{"formula": "BaSrGa4", "sg": "F-43m", "xc": "DFT-PBEsol", "direction-averaged Drude plasma frequency [eV]": 5.451, "mean ρ0 × λ over crystal directions [10⁻¹⁶ Ω m²]": 12.03, "polycrystalline Poisson's ratio ν (Hill average)": 0.218, "isotropic aggregate VP [km s⁻¹]": 3.827, "vt (polycrystal) [km s⁻¹]": 2.298, "Debye temperature ΘD from the average sound velocity [K]": 266.4}
{"formula": "orthorhombic RhCu₃", "sg": "Pmmm, #47", "case": "with the lattice vectors of AuCu₃", "xc": "DFT-PBEsol", "remark": "doubtful: the cells may be in different spin or electronic states, so their differences needn't come from the stated change", "direction-averaged Drude plasma frequency [eV]": 5.126, "mean ρ0 × λ over crystal directions [10⁻¹⁶ Ω m²]": 7.864}
{"formula": "Ba4ZnAl", "sg": "P4/mmm", "xc": "DFT (r2SCAN)", "direction-averaged Drude plasma frequency [eV]": 2.849, "Drude ħω_p (ab-plane component) [eV]": 3.273, "c-axis Drude plasma frequency [eV]": 1.714, "mean ρ0 × λ over crystal directions [10⁻¹⁶ Ω m²]": 27.94, "basal-plane resistivity scaling figure of merit (ρ0λ) [10⁻¹⁶ Ω m²]": 21.46, "product of resistivity and electron mean free path along the c direction [10⁻¹⁶ Ω m²]": 70.41}
{"formula": "tetragonal BaSrPt", "sg": "I4mm, #107", "xc": "DFT (r2SCAN)", "remark": "doubtful: two programs disagree under PBEsol", "direction-averaged Drude plasma frequency [eV]": 2.321, "Drude ħω_p (ab-plane component) [eV]": 2.237, "mean ρ0 × λ over crystal directions [10⁻¹⁶ Ω m²]": 36.45, "basal-plane resistivity scaling figure of merit (ρ0λ) [10⁻¹⁶ Ω m²]": 34.77}
{"formula": "Mg2Sn", "sg": "P63/mmc", "case": "on the lattice of Mg2Ga", "xc": "DFT-PBEsol", "direction-averaged Drude plasma frequency [eV]": 8.164, "Drude ħω_p (ab-plane component) [eV]": 8.660, "c-axis Drude plasma frequency [eV]": 7.069, "mean ρ0 × λ over crystal directions [10⁻¹⁶ Ω m²]": 9.542, "basal-plane resistivity scaling figure of merit (ρ0λ) [10⁻¹⁶ Ω m²]": 8.972, "product of resistivity and electron mean free path along the c direction [10⁻¹⁶ Ω m²]": 10.93}
{"formula": "tetragonal TiIrCo₂", "sg": "P4/mmm, #123", "case": "with the lattice vectors of TiIrPt₂", "xc": "DFT-PBEsol", "remark": "doubtful", "direction-averaged Drude plasma frequency [eV]": 4.414, "Drude ħω_p (ab-plane component) [eV]": 4.311, "c-axis Drude plasma frequency [eV]": 4.614, "mean ρ0 × λ over crystal directions [10⁻¹⁶ Ω m²]": 8.415, "basal-plane resistivity scaling figure of merit (ρ0λ) [10⁻¹⁶ Ω m²]": 8.747, "product of resistivity and electron mean free path along the c direction [10⁻¹⁶ Ω m²]": 7.823}
{"formula": "cubic Ti₃SiC", "sg": "Pm3̄m, #221", "xc": "DFT-PBEsol", "direction-averaged Drude plasma frequency [eV]": 2.457, "mean ρ0 × λ over crystal directions [10⁻¹⁶ Ω m²]": 16.80, "polycrystalline Poisson's ratio ν (Hill average)": 0.369, "isotropic aggregate VP [km s⁻¹]": 7.347, "vt (polycrystal) [km s⁻¹]": 3.351, "Debye temperature ΘD from the average sound velocity [K]": 470.7}
{"formula": "trigonal BaAl₂H₂", "sg": "P3̄m1, #164", "case": "with the lattice vectors of BaGa₂H₂", "xc": "DFT-PBEsol", "remark": "doubtful", "direction-averaged Drude plasma frequency [eV]": 2.024, "Drude ħω_p (ab-plane component) [eV]": 2.130, "c-axis Drude plasma frequency [eV]": 1.794, "mean ρ0 × λ over crystal directions [10⁻¹⁶ Ω m²]": 74.25, "basal-plane resistivity scaling figure of merit (ρ0λ) [10⁻¹⁶ Ω m²]": 67.16, "product of resistivity and electron mean free path along the c direction [10⁻¹⁶ Ω m²]": 94.14}
{"formula": "Mg2La3Zn", "sg": "Cmmm", "xc": "DFT (r2SCAN)", "direction-averaged Drude plasma frequency [eV]": 3.234, "mean ρ0 × λ over crystal directions [10⁻¹⁶ Ω m²]": 17.75}
{"formula": "hexagonal BaZn₂Sn₃", "sg": "P6/mmm, #191", "xc": "DFT (r2SCAN)", "direction-averaged Drude plasma frequency [eV]": 6.723, "Drude ħω_p (ab-plane component) [eV]": 6.651, "c-axis Drude plasma frequency [eV]": 6.864, "mean ρ0 × λ over crystal directions [10⁻¹⁶ Ω m²]": 12.05, "basal-plane resistivity scaling figure of merit (ρ0λ) [10⁻¹⁶ Ω m²]": 12.45, "product of resistivity and electron mean free path along the c direction [10⁻¹⁶ Ω m²]": 11.33}
{"formula": "BaMgAl2Si", "sg": "Imm2", "xc": "DFT-PBEsol", "remark": "doubtful", "direction-averaged Drude plasma frequency [eV]": 2.636, "mean ρ0 × λ over crystal directions [10⁻¹⁶ Ω m²]": 35.50}
{"formula": "WC-type NbN", "sg": "P6̄m2, #187", "case": "shear strain of +3% between the [112̄0] and [11̄00] directions", "lab value": "NbN (Fm-3m): plasma energy = 9.15 eV (film, Drude-Lorentz fit to a published dielectric function)", "xc": "DFT-PBEsol", "remark": "doubtful", "direction-averaged Drude plasma frequency [eV]": 1.752}
{"formula": "monoclinic TiGeSi", "sg": "C2/m, #12", "xc": "DFT-PBEsol", "remark": "doubtful", "direction-averaged Drude plasma frequency [eV]": 5.822}
{"formula": "orthorhombic InGa₂Si", "sg": "Pmmm, #47", "case": "with the lattice vectors of InGa₂Al", "xc": "DFT (r2SCAN)", "direction-averaged Drude plasma frequency [eV]": 9.556, "mean ρ0 × λ over crystal directions [10⁻¹⁶ Ω m²]": 7.447}
{"formula": "cubic La₃Ge", "sg": "Pm3̄m, #221", "xc": "DFT-PBEsol", "direction-averaged Drude plasma frequency [eV]": 4.756, "mean ρ0 × λ over crystal directions [10⁻¹⁶ Ω m²]": 9.547, "polycrystalline Poisson's ratio ν (Hill average)": 0.270, "isotropic aggregate VP [km s⁻¹]": 3.473, "vt (polycrystal) [km s⁻¹]": 1.949, "Debye temperature ΘD from the average sound velocity [K]": 213.6}
{"formula": "BaZrAg", "sg": "P4/nmm", "xc": "DFT-PBEsol", "direction-averaged Drude plasma frequency [eV]": 2.566, "Drude ħω_p (ab-plane component) [eV]": 2.961, "mean ρ0 × λ over crystal directions [10⁻¹⁶ Ω m²]": 19.45, "basal-plane resistivity scaling figure of merit (ρ0λ) [10⁻¹⁶ Ω m²]": 15.38, "product of resistivity and electron mean free path along the c direction [10⁻¹⁶ Ω m²]": 41.43}
{"formula": "trigonal La₃Te₂S", "sg": "P3̄m1, #164", "case": "under 6 GPa pressure", "xc": "DFT-PBEsol", "remark": "doubtful: two programs disagree under PBEsol", "direction-averaged Drude plasma frequency [eV]": 4.057, "c-axis Drude plasma frequency [eV]": 4.204}
{"formula": "Mg5Si", "sg": "P-62m", "xc": "DFT (r2SCAN)", "direction-averaged Drude plasma frequency [eV]": 6.008, "Drude ħω_p (ab-plane component) [eV]": 5.659, "c-axis Drude plasma frequency [eV]": 6.652, "mean ρ0 × λ over crystal directions [10⁻¹⁶ Ω m²]": 14.23, "basal-plane resistivity scaling figure of merit (ρ0λ) [10⁻¹⁶ Ω m²]": 16.23, "product of resistivity and electron mean free path along the c direction [10⁻¹⁶ Ω m²]": 11.42}
{"formula": "tetragonal AlNiCu₄", "sg": "P4/mmm, #123", "xc": "DFT-PBEsol", "remark": "doubtful: it relaxed to a cell whose proportions differ from the given one's by over 8%", "direction-averaged Drude plasma frequency [eV]": 6.164, "Drude ħω_p (ab-plane component) [eV]": 6.145, "c-axis Drude plasma frequency [eV]": 6.201, "mean ρ0 × λ over crystal directions [10⁻¹⁶ Ω m²]": 8.388, "basal-plane resistivity scaling figure of merit (ρ0λ) [10⁻¹⁶ Ω m²]": 8.363, "product of resistivity and electron mean free path along the c direction [10⁻¹⁶ Ω m²]": 8.439}
{"formula": "tetragonal BaCdGaGe₂", "sg": "I4̄m2, #119", "xc": "DFT-PBEsol", "direction-averaged Drude plasma frequency [eV]": 4.171, "Drude ħω_p (ab-plane component) [eV]": 4.260, "c-axis Drude plasma frequency [eV]": 3.987, "mean ρ0 × λ over crystal directions [10⁻¹⁶ Ω m²]": 16.77, "basal-plane resistivity scaling figure of merit (ρ0λ) [10⁻¹⁶ Ω m²]": 19.46, "product of resistivity and electron mean free path along the c direction [10⁻¹⁶ Ω m²]": 13.15}
{"formula": "tetragonal CaAu₂As₂", "sg": "I4/mmm, #139", "xc": "DFT-PBEsol", "direction-averaged Drude plasma frequency [eV]": 4.452, "Drude ħω_p (ab-plane component) [eV]": 3.676, "c-axis Drude plasma frequency [eV]": 5.695, "mean ρ0 × λ over crystal directions [10⁻¹⁶ Ω m²]": 18.13, "basal-plane resistivity scaling figure of merit (ρ0λ) [10⁻¹⁶ Ω m²]": 24.88, "product of resistivity and electron mean free path along the c direction [10⁻¹⁶ Ω m²]": 11.75}
{"formula": "cubic TiHf₂V", "sg": "F4̄3m, #216", "xc": "DFT (LDA)", "remark": "doubtful", "direction-averaged Drude plasma frequency [eV]": 5.317, "mean ρ0 × λ over crystal directions [10⁻¹⁶ Ω m²]": 5.875}
{"formula": "YPd4Ag", "sg": "F-43m", "xc": "DFT-PBEsol", "direction-averaged Drude plasma frequency [eV]": 4.517, "mean ρ0 × λ over crystal directions [10⁻¹⁶ Ω m²]": 11.56, "polycrystalline Poisson's ratio ν (Hill average)": 0.320, "isotropic aggregate VP [km s⁻¹]": 4.779, "vt (polycrystal) [km s⁻¹]": 2.462, "Debye temperature ΘD from the average sound velocity [K]": 319.1}
{"formula": "NbTa3Si2", "sg": "Fmm2", "case": "on the lattice of HfTa3Si2", "xc": "DFT-PBEsol", "remark": "doubtful", "direction-averaged Drude plasma frequency [eV]": 3.167}